{"compound": "EuHfS3", "space_group": "Pnma, #62", "method": "r²SCAN+U", "AFM ordering temperature (TN) [K]": 3.3, "mean-field ordering temperature [K]": 4.2, "TCW [K]": -0.86, "width of the magnon spectrum [meV]": 0.40, "smallest spin wave velocity [km/s]": 0.07}
{"compound": "ZrTaCr", "space_group": "Imma, #74", "method": "r2SCAN", "AFM ordering temperature (TN) [K]": 550, "width of the magnon spectrum [meV]": 252, "highest magnon speed [km/s]": 85, "smallest spin wave velocity [km/s]": 32}
{"compound": "NbV2As3", "space_group": "Pmc21, #26", "method": "r2SCAN", "AFM ordering temperature (TN) [K]": 454, "smallest spin wave velocity [km/s]": 42}
{"compound": "ZrCo3Al2", "space_group": "P4/mmm", "method": "r2SCAN", "AFM ordering temperature (TN) [K]": 308, "mean-field ordering temperature [K]": 427, "width of the magnon spectrum [meV]": 469, "highest magnon speed [km/s]": 100}
{"compound": "La2MnFe2", "space_group": "C2/m, #12", "method": "r2SCAN", "AFM ordering temperature (TN) [K]": 435, "mean-field ordering temperature [K]": 869, "TCW [K]": 471}
{"compound": "Sc2FePt3Si4", "space_group": "P-4m2, #115", "method": "r2SCAN", "AFM ordering temperature (TN) [K]": 273, "smallest spin wave velocity [km/s]": 38}
{"compound": "La3Fe2Si4", "space_group": "C2/m, #12", "method": "r2SCAN", "AFM ordering temperature (TN) [K]": 271}
{"compound": "VSb2", "space_group": "I4/mcm, #140", "method": "r2SCAN", "remark": "The state that began with all its spins parallel has moments of quite other sizes, and lies 68 meV per spin above this order in r2SCAN, which is far less than in the model. So its spins don't follow the model, and none of these values can be relied on", "AFM ordering temperature (TN) [K]": 763, "mean-field ordering temperature [K]": 896, "TCW [K]": -663, "width of the magnon spectrum [meV]": 298, "highest magnon speed [km/s]": 130}
{"compound": "V4GaSnN2", "space_group": "P-6m2", "method": "r2SCAN", "AFM ordering temperature (TN) [K]": 411}
{"compound": "Sc10As3P3", "space_group": "P-62m, #189", "method": "r2SCAN", "AFM ordering temperature (TN) [K]": 54, "mean-field ordering temperature [K]": 143, "width of the magnon spectrum [meV]": 280}
{"compound": "MgV2O4", "space_group": "Pbcm", "measured": "MgV2O4 (Fd-3m): Néel temperature = 42 K (by neutron diffraction, on a single crystal)", "method": "r2SCAN", "AFM ordering temperature (TN) [K]": 301, "width of the magnon spectrum [meV]": 174, "highest magnon speed [km/s]": 50, "smallest spin wave velocity [km/s]": 17}
{"compound": "rock-salt MnSe", "measured": "Néel temperature = 160 K (lower of two listed transition temperatures), Curie-Weiss temperature = -361 K (α, magnetic susceptibility)", "method": "r2SCAN", "AFM ordering temperature (TN) [K]": 128, "mean-field ordering temperature [K]": 184, "TCW [K]": -335, "width of the magnon spectrum [meV]": 20, "highest magnon speed [km/s]": 11}
{"compound": "Zr3FeC", "space_group": "Cmcm, #63", "method": "r2SCAN", "AFM ordering temperature (TN) [K]": 387, "mean-field ordering temperature [K]": 507, "TCW [K]": -0.24, "width of the magnon spectrum [meV]": 186, "highest magnon speed [km/s]": 49}
{"compound": "AgMnS2", "space_group": "P-1, #2", "method": "r2SCAN", "AFM ordering temperature (TN) [K]": 104, "mean-field ordering temperature [K]": 145}
{"compound": "LaCr4N4", "space_group": "I4/m, #87", "method": "r2SCAN", "AFM ordering temperature (TN) [K]": 806, "mean-field ordering temperature [K]": 1100, "TCW [K]": -514, "width of the magnon spectrum [meV]": 304, "highest magnon speed [km/s]": 59}
{"compound": "EuScGe", "space_group": "I4/mmm, #139", "method": "r²SCAN+U", "AFM ordering temperature (TN) [K]": 125, "mean-field ordering temperature [K]": 138, "TCW [K]": -5.1, "width of the magnon spectrum [meV]": 12, "highest magnon speed [km/s]": 5.0}
{"compound": "FrTi2Cl7", "space_group": "P21/m", "method": "r²SCAN+U+rVV10", "AFM ordering temperature (TN) [K]": 2.2}
{"compound": "Ni2IrAu", "space_group": "P4/mmm, #123", "method": "r2SCAN", "AFM ordering temperature (TN) [K]": 304, "highest magnon speed [km/s]": 16}
{"compound": "FeNb2Se4", "space_group": "C2/m, #12", "method": "r2SCAN", "remark": "With all its spins parallel, the crystal lies 68 meV per spin above this order in r2SCAN, which is far more than in the model. So its spins don't follow the model, and none of these values can be relied on", "AFM ordering temperature (TN) [K]": 81, "mean-field ordering temperature [K]": 108, "TCW [K]": -93, "width of the magnon spectrum [meV]": 25}
{"compound": "tongbaite (Cr3C2)", "method": "r2SCAN", "remark": "The state that began with all its spins parallel has lost its moments, and lies 50 meV per spin above this order in r2SCAN, which is far less than parallel spins do in the model. So its spins don't follow the model, and none of these values can be relied on", "AFM ordering temperature (TN) [K]": 268, "mean-field ordering temperature [K]": 444, "TCW [K]": -473}
{"compound": "CaCrO3", "space_group": "C2/c", "measured": "CaCrO3 (orthorhombic perovskite, Pnma): Néel temperature = 90 K (approximate)", "method": "r2SCAN", "AFM ordering temperature (TN) [K]": 181, "mean-field ordering temperature [K]": 231, "TCW [K]": -156, "width of the magnon spectrum [meV]": 75, "highest magnon speed [km/s]": 27, "smallest spin wave velocity [km/s]": 20}
{"compound": "post-perovskite CaRuO3", "measured": "Néel temperature = 270 K (post-perovskite); CaRuO3 (perovskite, Pnma): Curie-Weiss temperature = -125 K (magnetic susceptibility)", "method": "r2SCAN", "AFM ordering temperature (TN) [K]": 133, "mean-field ordering temperature [K]": 316, "TCW [K]": -287, "width of the magnon spectrum [meV]": 94, "highest magnon speed [km/s]": 36}
{"compound": "BaFeIrO6", "space_group": "P312", "method": "r2SCAN", "AFM ordering temperature (TN) [K]": 216, "mean-field ordering temperature [K]": 358, "TCW [K]": 337, "width of the magnon spectrum [meV]": 90, "highest magnon speed [km/s]": 5.4, "smallest spin wave velocity [km/s]": 1.4}
{"compound": "Na3Mn2InS6", "space_group": "P-1, #2", "method": "r2SCAN", "AFM ordering temperature (TN) [K]": 40, "mean-field ordering temperature [K]": 106, "width of the magnon spectrum [meV]": 13, "highest magnon speed [km/s]": 5.8, "smallest spin wave velocity [km/s]": 1.1}